According to r2SCAN+D4, a neutral interstitial Li atom in BiSBr (#11) (24-atom cell) has a calculated max. energy gap near E_F of 1.669 eV and a calculated HOMO-LUMO energy gap ΔE_HL of 0.000 eV. When undoped BiSBr (Pnma) is measured, the band gap is 1.95 eV (experimental value quoted from Springer Materials).
At the HSE06 level, a neutral O vacancy defect (site 1 of 5) in HfZrO4 (#109) (24-atom cell, from the pure elements) shows a defect formation energy of 6.09 eV.
According to WC, Co incorporated on the Li sublattice in cubic K2LiAlH6 (1 in 4) has a total magnetic moment per cell of 2 Bohr magnetons and a maximum local spin moment of 1.660 Bohr magnetons.
At the LDA level, Ca2NF (#227) (remark: doubtful) shows a hole effective mass (harmonic mean over directions) of 2.941 mₑ.
At the HSEsol level, a (010)-oriented surface of Ti3Ru (#71) (4.4 Å film) shows a DOS near E_F (about ±0.2 eV) of 1.049 states/eV per atom.
According to HSE06, the (100) surface of Ba2CaS3 (Immm) (6.4 Å film) has an electron affinity of 2.03 eV.
According to HSE12s, a (100)-oriented surface of FeCoGa (#107) (4.3 Å film) has a calculated E_g of 0.00 eV.
At the r2SCAN level, Pt7Cu (Fm-3m) shows a unit cell dimension a of 7.807 angstrom. Experimentally, it has a = 7.789 Å (kitagohaite, Ca7Ge type, powder XRD).
According to r2SCAN, Ni incorporated on the Ru sublattice in VMnRuZn (#216) (1 in 8) (remark: doubtful) has a ΔE_sub of 0.35 eV.
According to HSE06, a (110)-oriented surface of NiCu2Al3 (#123) (10.4 Å film) has a calculated E_g of 0.00 eV.
At the r2SCAN level, a neutral N vacancy defect (next to 3 In and 3 Y) in YSc3In2N6 (#164) (36-atom cell) shows an average displacement of first-nearest-neighbor atoms away from the defect site of 0.039 angstrom and a largest atomic shift in the host crystal of 0.069 angstrom.
At the PET-OMAD-S+D3(BJ) (machine-learned potential) level, a neutral In vacancy defect in In4N2PAs (#111) (32-atom cell, from the pure elements) shows a defect formation energy of 2.93 eV.
At the HISS level, a neutral Nb self-interstitial in Nb3C2 (#167) (40-atom cell) shows a DOS near E_F (about ±0.4 eV) of 0.312 states/eV per atom.
According to PBEsol, Re substituting for Ti in Ti3Pt (Pm-3n) (1 in 24) has a DOS near E_F (about ±0.4 eV) of 1.096 states/eV per atom.
According to vdW-DF-cx, a neutral Hf antisite on the Cd site (site 3 of 3) in Cd3Ga2HfO8 (#8) (28-atom cell, from the pure elements) (remark: doubtful: it includes the strain energy of another functional's geometry) has a defect formation energy of -4.52 eV.
At the r2SCAN level, Sc incorporated on the Ta sublattice in M'-type YTaO4 (1 in 4) shows a unit cell dimension a of 5.183 angstrom, a lattice parameter b of 5.456 angstrom, a lattice parameter c of 5.284 angstrom, an average bond length at the dopant site (6 nearest neighbors) of 2.105 angstrom and a volume change per atom of 0.894 %.
At the PBEsol level, Fe incorporated on the Pt sublattice (site 2 of 5) in CrPt12Pd3 (#123) (8.33% Fe) shows a DOS near E_F (about ±0.4 eV) of 1.153 states/eV per atom, a spin polarization near E_F of 9.60 %, a total magnetic moment per cell of 7.526 Bohr magnetons and a maximum local spin moment of 3.290 Bohr magnetons.
At the PET-OMat-S (machine-learned potential) level, a (100)-oriented surface of SrZnBiSb (#139) (9.0 Å film) shows a specific surface energy of 0.38 J/m2.
According to OFR2, Pb incorporated on the In sublattice (6-fold site) in In2BiSe4 (#74) (1 in 8) has a DOS near E_F (about ±0.4 eV) of 0.200 states/eV per atom.
According to HSE06, a (10-10)-oriented surface of BaRh2In (#166) (4.0 Å film) (remark: doubtful: it includes the strain energy of another functional's geometry) has a specific surface energy of 0.99 J/m2.
At the PBEsol level, a slab model of the (100) surface of Ni5Ge (about 11 Å thick, with Co for the outermost Ni) shows a DOS near E_F (about ±0.2 eV) of 1.361 states/eV per atom, a spin polarization near E_F of -57.60 % and a maximum local spin moment of 1.597 Bohr magnetons.
At the HSE06 level, Ta5Mo (#12) shows a DOS near E_F (about ±0.4 eV) of 0.825 states/eV per atom.
According to r2SCAN, Mo incorporated on the Ti sublattice in HfW2TiSi4 (#6) (1 in 4) has a unit cell dimension a of 4.870 angstrom, a lattice parameter b of 4.026 angstrom, a lattice parameter c of 6.099 angstrom, an average bond length at the dopant site (7 nearest neighbors) of 2.668 angstrom and a volume change per atom of -0.457 %.
According to vdW-DF2, Ca substituting for K (site 1 of 2) in K4Ta3NbO12 (R-3m) (1 in 8) has a calculated max. energy gap near E_F of 2.119 eV and a calculated HOMO-LUMO energy gap ΔE_HL of 0.000 eV.